SevenNet-l3i5+D3(BJ) (machine-learned potential) run on monoclinic ordered AlAs₀.₇₅Sb₀.₂₅ (Cm), +1% biaxial strain in the (010) plane finished: atomic volume = 24.9 Å3/atom
MACE-MPA-0 (machine-learned potential) run on monoclinic Cu₄Ga₃InO₈ (C2/m) finished: atomic volume = 12.2 Å3/atom
DFT-PBEsol run on monoclinic Ge₂Ni₃PdSi₂ (Pm), -0.5% biaxial strain in the (001) plane finished: atomic volume = 13.1 Å3/atom
DFT-PBEsol run on rhombohedral ordered Ge₀.₇₅Si₀.₂₅ (R3m), -2.4% biaxial strain in the (11-20) plane finished: atomic volume = 21.4 Å3/atom
MACE-MPA-0 (machine-learned potential) run on trigonal Ag₂Au₉CuIn₃ (P3m1), at 4 GPa finished: atomic volume = 20.1 Å3/atom
DFT-PBEsol run on monoclinic Ba₂LaNbO₆ (C2/m), +1% biaxial strain in the (001) plane finished: atomic volume = 16.1 Å3/atom [measured: unstrained Ba2LaNbO6 (C2/m): volume = 15.61 Å³/atom (300 K, diffraction)]
PET-OMAD-S (machine-learned potential) run on rhombohedral Co₃Ta (R3̄m), at 5 GPa finished: atomic volume = 11.3 Å3/atom [measured: Co3Ta (R-3m) at ambient pressure: volume = 12.21 Å³/atom (diffraction)]
PET-OMAD-S (machine-learned potential) run on SnZnS2 (P4/mmm) finished: atomic volume = 18.2 Å3/atom